DFT results

Task: estimate the DD-r²SCANH result for hexagonal InGaO3 (P63/mmc, no. 194) (ε = -2.25% along [11-20], all other strain components zero).
Answer: calculated lowest direct band-gap energy E_dir 4.830 eV
As measured, unstrained InGaO3 (β-Ga2O3 type, C2/m) has a band gap of 3.3 eV (approximate).

Task: estimate the DD-r²SCANH result for Rb2SeCl4IBr (I4mm, no. 107) (shear strain of +2.25% between the [100] and [001] directions).
Answer: calculated lowest direct band-gap energy E_dir 3.537 eV

Q: What does DD-r²SCANH give for Bi4Te3S3 (Pmn21, no. 31)?
A: The calculated lowest direct band-gap energy E_dir is 1.262 eV.
When Bi2Te1.5S1.5 (alloy, R-3m) is measured, the band gap is 0.2 eV (ARPES at 10-80 K).

Q: What does DD-r²SCANH give for InAl4P3As2 (R3m) (at 4.5 GPa)?
A: The calculated lowest direct band-gap energy E_dir is 3.064 eV.

Q: What does HSE06+D3 give for HfTeS4 (C2/m)?
A: The calculated lowest direct band-gap energy E_dir is 1.605 eV.

Task: estimate the optB88-vdW result for Sr2In2O5 (C2/m, no. 12).
Answer: calculated lowest direct band-gap energy E_dir 1.957 eV

Q: What does HSE06 give for kesterite-type copper zinc tin sulphide (+3% uniaxial strain parallel to [001])?
A: The calculated lowest direct band-gap energy E_dir is 1.414 eV, the energy difference ΔE with respect to the unstrained lattice is 3.055 meV per atom and the longitudinal stress in uniaxial tension (+) or compression (−) is 1.663 GPa.

Task: estimate the evGW0@r²SCAN result for Cd2HgMgS4 (Pmm2).
Answer: calculated lowest direct band-gap energy E_dir 2.129 eV

Task: estimate the HSE06 result for Al2BP3 (I-4m2) (+2.25% shear strain between [001] and [110]).
Answer: calculated lowest direct band-gap energy E_dir 1.891 eV

Q: What does r²SCAN+SOC give for Rb2AcBiS4 (P2/m, no. 10)?
A: The calculated lowest direct band-gap energy E_dir is 1.979 eV.

Task: estimate the RS-DDH result for GaAl3BAs5 (R3m, no. 160) ((0001) plane strained biaxially by -0.75%).
Answer: calculated lowest direct band-gap energy E_dir 0.819 eV

Q: What does optB86b-vdW give for Ba4N2FCl (R-3m, no. 166)?
A: The calculated lowest direct band-gap energy E_dir is 1.000 eV.